[PET-MAD-S 1.6 (machine-learned potential)] Au1 In3 Sb2 Te2 in P-4m2: heat of formation = -0.26 eV/atom
[r2SCAN meta-GGA] TaSiCSn in Pmm2: heat of formation = 0.77 eV/atom
[HSE06 hybrid DFT] TiSe in P-6m2: heat of formation = -1.28 eV/atom [experiment: TiSe (phase not stated): formation enthalpy = -222 kJ/mol (298.15 K, provisional value, uncertainty 42 kJ/mol, phase homogeneity range uncertain, calorimetry)]
[PET-OMat-S (machine-learned potential)] Fe1 Mn2 Ni8 Pt1 in Cm: heat of formation = -0.15 eV/atom
[PET-OMat-S (machine-learned potential)] Cu7 Rh1 in Fm-3m: heat of formation = 0.00 eV/atom
[rMS-RPBEl] Fe1 Ni1 Pd1 in Imm2 (remark: doubtful: it includes the strain energy of another functional's geometry): heat of formation = -0.09 eV/atom
[PET-OMat-S (machine-learned potential)] Co1 Si2 in I4/mcm: heat of formation = -0.34 eV/atom [experiment: Co1 Si2 (Fm-3m): formation enthalpy = -24.6 kcal/mol, or -0.356 eV/atom (298 K)]
[SOGGA] Co2 La6 Mn1 in P-31m: heat of formation = 0.15 eV/atom
[PET-OMat-S (machine-learned potential)] Bi1 Fe2 N1 P1 Sr2 in Cm: heat of formation = -0.55 eV/atom
[DFT (PBEsol)] Co1 Mg1 Mn1 Pt1 in F-43m: heat of formation = -0.19 eV/atom
[r2SCAN meta-GGA] Ca1 F6 Ge1 in P-31c: heat of formation = -3.30 eV/atom
[r2SCAN+rVV10] Ta4 V1 W5 in P4/mmm: heat of formation = -0.08 eV/atom
[MACE-MPA-0 (machine-learned potential)] Zn2SSe in Cm: heat of formation = -0.76 eV/atom
[PET-OMat-S (machine-learned potential)] Sn6GeC5 in P3m1: heat of formation = 0.87 eV/atom
[HSE06 hybrid DFT] Sn1 U1 in R-3m (remark: doubtful: it relaxed to a cell whose proportions differ from the given one's by over 8%): heat of formation = -0.26 eV/atom
[DFT (PBEsol)] As1 Ba1 Na6 in R-3m: heat of formation = -0.09 eV/atom
[PET-OMat-S (machine-learned potential)] Ca1 Cu1 Fe1 Ge2 in I-4m2 (remark: not the ground state): heat of formation = -0.32 eV/atom
[DFT (PBEsol)] Hf1 Ni1 in R-3m: heat of formation = -0.16 eV/atom [experiment: Hf1 Ni1 (Cmcm): formation enthalpy = -96.7 kJ/mol (by direct synthesis calorimetry)]
[PET-OMAD-S (machine-learned potential)] roquesite (CuInS2): heat of formation = -0.51 eV/atom [experiment: formation enthalpy = -222 kJ/mol (give or take 0.034, from 902 to 1,110 K, by Knudsen-cell mass spectrometry)]
[PET-MAD-S 1.6 (machine-learned potential)] Li7Al in P-1: heat of formation = -0.06 eV/atom
[DFT (PBEsol)] F6 Os1 Sr1 in R-3: heat of formation = -2.48 eV/atom
[DFT (PBEsol)] I1 Ni1 Sr2 in P21/m: heat of formation = -0.73 eV/atom
[vdW-DF-C09] Ca2 Sb2 Zn1 in C2/m (remark: doubtful: it includes the strain energy of another functional's geometry): heat of formation = -0.74 eV/atom
[HSE06 hybrid DFT] Br2 Cs3 O1 Rb1 in Immm: heat of formation = -1.53 eV/atom
[DFT (PBEsol)] Cu1 In4 La2 Pd3 in P-4m2: heat of formation = -0.57 eV/atom
[r2SCAN+rVV10] C2 Ta1 Zr3 in P-3m1 (remark: doubtful: it includes the strain energy of another functional's geometry): heat of formation = -0.70 eV/atom
[DFT (PBEsol)] Ag3 Au2 in R-3m: heat of formation = -0.04 eV/atom
[MS0] Pb3 S9 Sr1 Ta2 in P-3m1 (remark: doubtful: it includes the strain energy of another functional's geometry): heat of formation = -0.74 eV/atom
[OFR2] MgRu2P in Cmcm (remark: doubtful: it includes the strain energy of another functional's geometry): heat of formation = -0.43 eV/atom
[r2SCAN meta-GGA] Ga1 O2 S1 Sb1 in P4mm: heat of formation = -1.29 eV/atom
[rVV10] La2 Mg1 Mn1 O6 in R-3: heat of formation = -3.10 eV/atom
[LAK] Cd1 Ni6 Ta1 in P4/mmm (remark: doubtful: it includes the strain energy of another functional's geometry): heat of formation = -0.02 eV/atom